Simulation summary

Calculations on tetragonal BeGa2SiN4 (space group No. 121) with PET-OMAD-S (machine-learned potential) yield a shear modulus (Hill average) of 123.6 GPa, a Young's modulus (Hill average) of 307.5 GPa, an elastic constant C11 of 300.8 GPa, an elastic constant C12 of 140.1 GPa, an elastic constant C13 of 149.9 GPa and an elastic constant C33 of 319.4 GPa.
Calculations on CrB-type ZrSi with SOGGA yield a volume of 17.1 Å³ per atom. Experimentally, it has a volume of 17.49 Å³/atom (diffraction).
Calculations on trigonal ordered Mg0.25Hg0.125Zn0.625Se (space group No. 156) with r²SCAN+rVV10 yield a hole mass (harmonic mean over directions) of 0.396 m_e.
Calculations on SrTiPt2Ga (space group I-4m2) (-1.5% biaxial strain in the (001) plane) with HISS (remark: without LO-TO splitting) yield a top optical phonon of 244 cm⁻¹.
With PET-MAD-S 1.6 (machine-learned potential), we obtain for Cu2ZnSiS2Te2 (space group C2) (+0.75% biaxial strain in the (001) plane) (remark: without LO-TO splitting) a top optical phonon of 435 cm⁻¹.
With PET-OMat-S (machine-learned potential), we obtain for cubic TiNb2Mo (space group No. 216) a volume of 17.1 Å³ per atom.
Calculations on tetragonal AgCo2Al3 (space group No. 123) with DFT-HSE06 yield a density of states within about 0.2 eV of the Fermi level of 0.283 states/eV per atom.
With PET-OMAD-S (machine-learned potential), we obtain for tetragonal Ta2MoSi (space group No. 131) a shear modulus (Hill average) of 109.8 GPa, a Young's modulus (Hill average) of 280.7 GPa, an elastic constant C11 of 384.3 GPa, an elastic constant C12 of 114.9 GPa, an elastic constant C13 of 122.3 GPa and an elastic constant C33 of 410.6 GPa.